Calculated properties

Q: What does TM give for BiNaO$_{6}$Sc$_{2}$ (space group R3, rhombohedral) (remark: doubtful)?
A: The hole mass (harmonic mean over directions) is 7.846 m_e.

Q: What does r2SCAN+rVV10+SOC give for Hg$_{4}$Se$_{2}$Te$_{3}$Zn (space group I$\bar{4}$m2, tetragonal)?
A: The calculated band gap is 0.00 eV.

Q: What does LDA give for hcp indium?
A: The density of states within about 0.2 eV of the Fermi level is 0.466 states/eV per atom, the Drude plasma energy (mean over directions) is 10.39 eV, the Drude plasma energy (in the basal plane) is 9.984 eV, the Drude plasma energy (along c) is 11.17 eV, the resistivity times mean free path, ρλ (mean over directions) is 6.939 10⁻¹⁶ Ω m² and the resistivity times mean free path, ρλ (in the basal plane) is 7.504 10⁻¹⁶ Ω m².
Measurements on In (I4/mmm) find a plasma energy of 10.9 eV (unrestricted Drude plus two-Lorentz fit).

Q: What does PET-MAD-S 1.6 (machine-learned potential) give for AgF$_{6}$KSi (space group P312, trigonal)?
A: The lowest optical phonon at the zone centre (negative if imaginary) is 30.21 cm⁻¹.

Q: What does mBJ give for AlAuSe$_{2}$ (space group P4$_{2}$/m, tetragonal)?
A: The hole mass (harmonic mean over directions) is 0.828 m_e.

Task: estimate the PET-OMAD-S (machine-learned potential) result for AgRhSnS4 (space group Imma) (remark: without LO-TO splitting).
Answer: highest zone-center phonon frequency 373 cm⁻¹

Task: estimate the MACE-MPA-0 (machine-learned potential) result for CdInRh$_{2}$ (space group Fm$\bar{3}$m, cubic).
Answer: formation energy -0.32 eV per atom

Q: What does MACE-MPA-0 (machine-learned potential) give for Al$_{2}$GaInN$_{4}$ (space group C2/m, monoclinic)?
A: The lowest optical phonon at the zone centre (negative if imaginary) is 99.07 cm⁻¹.

Task: estimate the r2SCAN+D3(BJ) result for BiF$_{12}$MgSb (space group P1, triclinic).
Answer: volume 13.2 Å³ per atom

Q: What does SCAN+rVV10 give for Ca$_{2}$O$_{4}$Pd (space group Cmmm, orthorhombic)?
A: The volume is 14.2 Å³ per atom.

Task: estimate the r²SCAN result for Al$_{4}$B$_{2}$Hf$_{3}$ (space group R32, rhombohedral) (remark: doubtful: the cell and its end members may not have kept one structure).
Answer: energy of mixing from HfB2 and HfAl2 in the P6/mmm structure 348.4 meV/atom

Task: estimate the r²SCAN result for ScSn3C3N (space group Pm).
Answer: lowest optical phonon at the zone centre (negative if imaginary) 96.08 cm⁻¹

Task: estimate the r²SCAN result for Zr2NS (space group P63/mmc).
Answer: volume 15.0 Å³ per atom

Q: What does PBEsol give for InS$_{3}$Y (space group R3c, rhombohedral)?
A: The formation energy is -1.32 eV per atom.

Q: What does HSE06 give for CsBrF$_{6}$ (cesium hexafluorobromate) (space group R$\bar{3}$m, rhombohedral) (remark: doubtful: two programs disagree under PBEsol)?
A: The lowest optical phonon at the zone centre (negative if imaginary) is 13.23 cm⁻¹.

Q: What does vdW-DF-cx give for I$_{2}$Sr$_{2}$Te (space group P$\bar{3}$m1, trigonal) ((0001) in-plane biaxial strain of +1%) (remark: without LO-TO splitting)?
A: The highest zone-center phonon frequency is 155 cm⁻¹.